DFT results

With strained cells' stresses (r2SCAN), we obtain for pyrite-type CdS2 (Pa-3) an AMSET input longitudinal modulus of 102 GPa.

Calculations on aluminum iodate (P63, no. 173) with DFT-r2SCAN yield a shear elastic modulus of 24 GPa and an E of 61 GPa.

Calculations on Pb2PtO6 (Pnnm, no. 58) (temperature: 300) with DFT-r2SCAN yield a four-phonon contribution to the total scattering rate of heat-carrying phonons at 300 K (BTE, r2SCAN) of 8.0 % and a thermal-conductivity-weighted median phonon mean free path at 300 K from r2SCAN BTE calculations of 28.1 nm.

Calculations on AgAlSeS (Cc, no. 9) with derived from AMSET without the carriers' screening of phonons (r2SCAN's bands fitted to HSE06's, with spin-orbit coupling), and from the phonons' Boltzmann equation (r2SCAN+rVV10) yield a maximum n-type thermoelectric figure of merit at 600 K (κL scaled from 300 K) of 0.5.

Calculations on La5In2Te2 (Cmce, no. 64) with r2SCAN+rVV10 yield a V/N of 33 Å^3/atom.

Calculations on HoPt4 (Cmmm, no. 65) with DFT-r2SCAN yield a ρ(300 K) for 8 nm × 8 nm wire from r2SCAN of 33.8 μΩ-cm.

Calculations on Ca2ZrTiGe2O10 (P-1, no. 2) with Boltzmann equation in r2SCAN yield a wave-like tunneling fraction of the lattice thermal conductivity at 300 K from the Boltzmann transport equation with r2SCAN of 18.82 %, a κL,max/κL,min at 300 K (r2SCAN, BTE) of 1.54, a worst-direction phonon thermal conductivity kph at 300 K (Boltzmann transport, r2SCAN) of 2.50 W/m-K, an average phonon linewidth-to-frequency ratio at 300 K from the Boltzmann transport equation with r2SCAN of 3.25 %, an average lattice thermal conductivity at 300 K from the Boltzmann transport equation with r2SCAN of 3.27 W/m-K and a direction-averaged κL (r2SCAN, 300 K, 20 nm grains) of 2.13 W/m-K.

Calculations on Sr3LaSi8 (P-4m2, no. 115) with DFT-r2SCAN yield a magnetic moment of 0.0 μB/atom.

Calculations on Sc3Ge (P42/n, no. 86) with r2SCAN, from the Fermi surface yield a ⟨ħω_p⟩ of 1.29 eV.

With DFT-HSE06, we obtain for Cs2Ce2Se5 (Cmce, no. 64) a theoretical direct band gap of 1.15 eV.

Calculations on Pd8GeTe2 (R3c, no. 161) with DFT-r2SCAN yield a magnetic moment of 0.0 μB/atom.

With HSE06+D3, we obtain for ordered Hg0.2Cd0.8Te (R3m, no. 160) a theoretical direct band gap of 1.13 eV, a theoretical SOC-corrected band gap of 0.82 eV, a density ρ of 6.38 g/cm³ and a ΔE vs. competing phases of 2 meV/atom. In the lab, Hg0.2Cd0.8Te (alloy, F-43m) shows a band gap of 1.05 eV (300 K, optical transmission).

Calculations on LiMn3O6 (C2/c, no. 15) with DFT-r2SCAN yield a density ρ of 4.36 g/cm³, a ΔE vs. competing phases of 31 meV/atom and an atomisation energy per atom of 4.92 eV per atom.

Calculations on gallium vanadate (Cmcm, no. 63) with DFT-HSE06 yield a largest principal value of the lattice thermal conductivity tensor at 300 K (HSE06, phonon BTE) of 13.83 W/m-K.

Calculations on Li3Ho5S8 (R-3m, no. 166) with DFT-r2SCAN (remark: 4f levels left out) yield a theoretical electronic band gap of 0.0 eV.

Calculations on GaGeSbO6 (P42nm, no. 102) with r2SCAN+U yield a magnetic moment of 0.0 μB/atom.

Calculations on vanadium monoxide (Pmmn, no. 59) with r2SCAN+U yield a magnetic moment of 0.0 μB/atom.

Calculations on a (112)-oriented beryllium diphosphide surface (I41/amd, no. 141) with r2SCAN+rVV10 yield an ionisation energy of 5.2 eV.

Calculations on SrBi2O6 (P-31m) with G₀W₀@r2SCAN (with r2SCAN's spin-orbit coupling added) yield a theoretical minimum direct band gap (G0W0+SOC) of 3.53 eV and a theoretical direct QP gap minus fundamental QP gap (G_0W_0, SOC included) of 0.18 eV.

Calculations on a (210)-oriented Ti6CN2 surface (P42/mnm, no. 136) with DFT-r2SCAN yield a surface energy σ of 2.5 J/m2.

With DFT-r2SCAN, we obtain for BaCa2MgSi2O8 (P-3, no. 147) a lattice thermal conductivity κa at 300 K from r2SCAN BTE calculations of 3.16 W/m-K, a phonon thermal conductivity along b at 300 K from r²SCAN Boltzmann transport calculations of 3.16 W/m-K, a c-axis lattice thermal conductivity at 300 K from the Boltzmann transport equation with r2SCAN of 3.88 W/m-K, a thermal-conductivity-weighted median phonon mean free path at 300 K from r2SCAN BTE calculations of 11.7 nm, an average LTC at 300 K excluding isotope scattering, from r2SCAN Boltzmann transport calculations of 3.43 W/m-K and a four-phonon contribution to the total scattering rate of heat-carrying phonons at 300 K (BTE, r2SCAN) of 12.8 %.

With DFT-r2SCAN, we obtain for CsSmCdS3 (Cmcm, no. 63) (remark: 4f moments left out) a magnetic moment of 0.0 μB/atom.

Calculations on Y4Zr3O12 (P-1) with DFT-HSE06 yield a theoretical direct band gap of 5.89 eV.

Calculations on Cs2LiTbCl6 (Fm-3m) with HSE06, without spin-orbit coupling (remark: 4f levels left out) yield a theoretical photodiode band gap of 6.39 eV.

Calculations on Ca2AlSi3 (Imm2) with DFT-r2SCAN yield a line resistivity at 8 nm linewidth and 300 K (square cross-section, r2SCAN with any spin-orbit coupling correction) of 36.0 μΩ-cm, a τ_Drude (300 K, r2SCAN, SOC-corrected where applicable) of 7.7 fs, a Ziman resistivity ρe-ph at T = 77 K (r²SCAN plus SOC correction, if any) of 5.79 μΩ-cm, a plasma frequency ωp (r²SCAN, with any spin-orbit correction) of 4.12 eV, a temperature coefficient of the phonon-limited resistivity at 300 K (r2SCAN, with any spin-orbit correction) of 0.371 % per K and a maximum-to-minimum directional resistivity ratio from r2SCAN with any spin-orbit coupling correction of 2.12.

With HSE06+D3, we obtain for BaZnCl4 (Pnna, no. 52) a theoretical electronic band gap of 6.3 eV.

With DFT-r2SCAN, we obtain for SrMgH4 (Cmc21, no. 36) a V/N of 12 Å^3/atom.

Calculations on Ag2BeSiTe4 (I-42m, no. 121) (temperature: 900, bands: hse06, carriers: holes, doping: 19) with AMSET without the carriers' screening of phonons (r2SCAN's bands fitted to HSE06's, with spin-orbit coupling) yield an AMSET thermopower at 900 K for 10¹⁹ cm⁻³ hole doping of 379 μV/K, a (S²σ)_max for hole doping (AMSET, T = 900 K) of 18.3 μW/(cm K²), a (S²σ)_max for hole doping along the highest-PF axis (AMSET, T = 900 K) of 22.7 μW/(cm K²), a p-type power factor anisotropy at 900 K (AMSET, best-axis peak over worst-axis value at the same doping) of 2.6 and a maximum p-type thermoelectric figure of merit at 900 K (assumed κL) of 0.82.

With r2SCAN+rVV10, we obtain for YAsTe (Pnma, no. 62) a lattice thermal conductivity κa at 300 K from r2SCAN BTE calculations of 5.33 W/m-K, a phonon thermal conductivity along b at 300 K from r²SCAN Boltzmann transport calculations of 7.24 W/m-K, a c-axis lattice thermal conductivity at 300 K from the Boltzmann transport equation with r2SCAN of 4.22 W/m-K, a thermal-conductivity-weighted median phonon mean free path at 300 K from r2SCAN BTE calculations of 28.5 nm, an average LTC at 300 K excluding isotope scattering, from r2SCAN Boltzmann transport calculations of 5.69 W/m-K and a four-phonon contribution to the total scattering rate of heat-carrying phonons at 300 K (BTE, r2SCAN) of 5.0 %.

Calculations on GaCrSbO6 (P42nm, no. 102) with r2SCAN+U yield a bulk modulus K of 230 GPa.

With DFT-r2SCAN, we obtain for Mn3Co2RuAs3 (Amm2) a V/N of 14 Å^3/atom.

With DFT-r2SCAN, we obtain for K3SbTe3 (P213, no. 198) a shear elastic modulus of 7 GPa and an E of 17 GPa.